Computed values

formula, space group, case, theory, remark, result, experiment
B3Cr2Y2, C2/m, -, AM05, -, DOS within ~0.2 eV of E_F 0.662 states/eV per atom, -
Mg3S3Sn2Te2, R3m, -, r2SCAN, -, hole effective mass (harmonic mean over directions) 0.425 m0, -
rock-salt ZrS, Fm-3m, -, MACE-MPA-0 (machine-learned potential), -, average volume per atom 17.9 Å³ per atom, ZrS (P4/nmm): volume = 19.88 Å³/atom (diffraction)
Ge4NiPd2Pt, Pm, uniaxial strain ∥ [001]: +3%, PET-OMat-S (machine-learned potential), -, "E_strained − E_unstrained 4.069 meV per atom; uniaxial stress (+ tensile, − compressive) 2.615 GPa", -
FeNb3Ru2Ti6, Cmmm, "uniaxial [100] strain of -4.5%, laterally clamped", HSE06, -, "DOS within ~0.4 eV of E_F 0.531 states/eV per atom; E_strained − E_unstrained 28.25 meV per atom; uniaxial stress (+ tensile, − compressive) -13.51 GPa", -
NbO10SbTa2, Pm, "(010) biaxial strain, ε = +3%", PBEsol, doubtful, hole effective mass (harmonic mean over directions) 5.559 m0, -
HfMo4N4, I4/m, -, PBEsol, -, ΔE_f -0.68 eV atom⁻¹, -
Fe2PdAl2B2, Cmmm, -1.6% biaxial strain in the (001) plane, PBEsol, -, longest Pd bond length in the first coordination shell 2.856 Å; lattice strain perpendicular to the (001) planes 1.443 %, -
Nb2Ni, Fmmm, -, PBEsol, -, bulk modulus B_0 198 GPa, -
zircon LuO4V, -, "uniaxial [110] strain of +1%, laterally clamped", HSE06, -, theoretical energy band gap 4.44 eV, unstrained LuO4V (I41/amd): band gap = 3.8 eV (single crystal)
Hf2S2Se4Ta, P3m1, uniaxial strain ∥ [0001]: +1.6%, MS-PBEl, -, theoretical energy band gap 0.00 eV, -
Al4PAsBiSb, Pm, -, r2SCAN, -, density 4.357 g/cm³; mean nearest-neighbor separation 2.494 Å; lattice parameter along the a axis 7.234 Å; lattice constant b 4.181 Å; cell length c 13.93 Å; conventional-cell β 100.0 °, -
Cu2GeTe3, Cm, -, MACE-MPA-0 (machine-learned potential), -, ΔE_f -0.09 eV atom⁻¹, "Cu2GeTe3 (phase not stated): formation enthalpy = -92 kJ/mol, or -0.159 eV/atom (298 K, EMF)"
AuO2Sc, R-3m, keeping the AgScO2 lattice, mTASK, -, hole effective mass (harmonic mean over directions) 0.430 m0, -
LaO4Y2, Cmcm, "(001) biaxial strain, ε_∥ = +1.5%, ε_⊥ = 0", PBEsol, "doubtful: the average over energy may be far from the value at the Fermi level itself, and can even change the other way", DOS within ~0.4 eV of E_F 0.265 states/eV per atom, -
In3Sb2As, I4/mmm, +0.8% uniaxial strain along [110], HSE06, -, DOS within ~0.2 eV of E_F 0.487 states/eV per atom, -